First-principles data

orthorhombic SiGe (No. 51), +1.2% biaxial strain in the (100) plane by PW91 (remark: without LO-TO splitting) => highest optical phonon frequency at Γ 459 cm^-1; vs experimental value: Si0.5Ge0.5 (diamond-type random alloy, Fd-3m): highest zone-centre phonon = 490 cm⁻¹ (film, 300 K, Raman scattering)
rhombohedral Ga4InN5 (No. 166) by PBEsol => a 3.044 Å, unit cell dimension c 37.44 Å, theoretical density 7.688 g/cm^3, mean nearest-neighbour distance 2.139 Å, minimum distance from N to its nearest neighbors 2.113 Å, largest N–ligand distance in the first coordination shell 2.269 Å
monoclinic CdZnGa4O8 (No. 12), +0.5% biaxial strain in the (001) plane by PBE (remark: doubtful) => harmonic average of the effective mass of holes over crystal directions 1.684 m_e
monoclinic SiSn (No. 15), -1% biaxial strain in the (001) plane by GFN1-xTB (tight binding) (remark: without LO-TO splitting) => highest optical phonon frequency at Γ 526 cm^-1
trigonal Ga3P2As (No. 156), on the lattice of In3P2As by LDA (remark: without LO-TO splitting) => highest optical phonon frequency at Γ 287 cm^-1
Ge2WCrTe6, 2D sheet, +4.8% biaxial strain in its plane by PBEsol => spin polarization near the Fermi level 12.26 %, largest on-site spin moment 2.958 μ_B, mean in-plane stress (σxx + σyy)/2 (negative in compression) 2.333 N/m
TaNb2N3 (Amm2), +4.5% uniaxial strain along [010] by MACE-MPA-0 (machine-learned potential) => volume per atom 11 Å³/atom
monoclinic Mo4Se7Te (No. 8), +1% uniaxial strain along [001] by GFN1-xTB (tight binding) => computed E_gap 1.1 eV